MgAuZn2Se4 (space group I-42m, No. 121), +1.2% biaxial strain in the (001) plane
functional: BLYP
mean density of states in a window of roughly ±0.2 eV centred on E_F: 0.776 states/eV per atom
E_strained − E_unstrained: 1.333 meV per atom
average in-plane normal stress (+ tensile, − compressive): 0.452 GPa

ZnPbAs2 (space group I-42d, No. 122), at 2 GPa
functional: vdW-DF3-opt2
mean density of states in a window of roughly ±0.2 eV centred on E_F: 0.076 states/eV per atom

iron monoaluminide (FeAl) (space group Imma, No. 74), +1% biaxial strain in the (001) plane
functional: r²SCAN
maximum first-shell Fe–neighbour separation r_max: 3.165 Å
out-of-plane strain ε_⊥ for the (001) orientation: -0.571 %

B2 ScAl (space group Pm-3m, No. 221)
functional: r²SCAN
lattice constant a: 3.373 Å
ρ_calc: 3.114 g/cm^3
average nearest-neighbor distance: 2.921 Å
average distance from Sc to its 8 nearest neighbors: 2.921 Å
observed: a = 3.388 Å

Ba2CoSn (space group R3m, No. 160)
functional: GGA-PBEsol
volume per atom: 38.2 Å³ per atom

Ba2CaB2SeS5 (space group Cm, No. 8)
functional: HSE
calculated bandgap: 3.02 eV

W2B3 (space group Imm2, No. 44)
functional: GGA-PBEsol
lowest optical phonon frequency at Γ (imaginary shown as negative): 146.4 1/cm
EPC constant λ: 0.421
electron mean free path at 300 K: 9.102 nm

BeZn2STe2 (space group P6_3mc, No. 186), -3% biaxial strain in the (11-20) plane
functional: HSE12s
calculated E_g (direct): 1.452 eV

Mg2AsP7 (space group P1, No. 1)
functional: TM
formation enthalpy: -0.31 eV per atom

Ag4Cu (space group Immm, No. 71)
functional: GGA-PBEsol
remark: without LO-TO splitting
highest optical phonon frequency at Γ: 178 1/cm

AgB (space group I4/mmm, No. 139)
functional: HSE
volume per atom: 14.3 Å³ per atom

Ba2OsBiO6 (space group R-3, No. 148), at 3 GPa
functional: GGA-PBEsol
remark: not the ground state
net magnetization: 0.30 μB/atom

Na2LiTaS4 (space group P-42m, No. 111), -2% uniaxial strain along [100]
functional: r²SCAN
calculated E_g (direct): 3.649 eV

tin monotelluride (SnTe) (space group R-3m, No. 166), +1.5% biaxial strain in the (0001) plane
functional: optPBE-vdW
volume per atom: 36.3 Å³ per atom
observed: unstrained SnTe (Fm-3m): volume 31.45 Å³/atom (diffraction)

RbKPdBr2Cl2 (space group P2/m, No. 10)
functional: DD-r2SCANH
calculated bandgap: 4.75 eV

Gd3ScO (space group Pm-3m, No. 221), -1.2% biaxial strain in the (001) plane
functional: HSE
remark: not the ground state
net magnetization: 4.94 μB/atom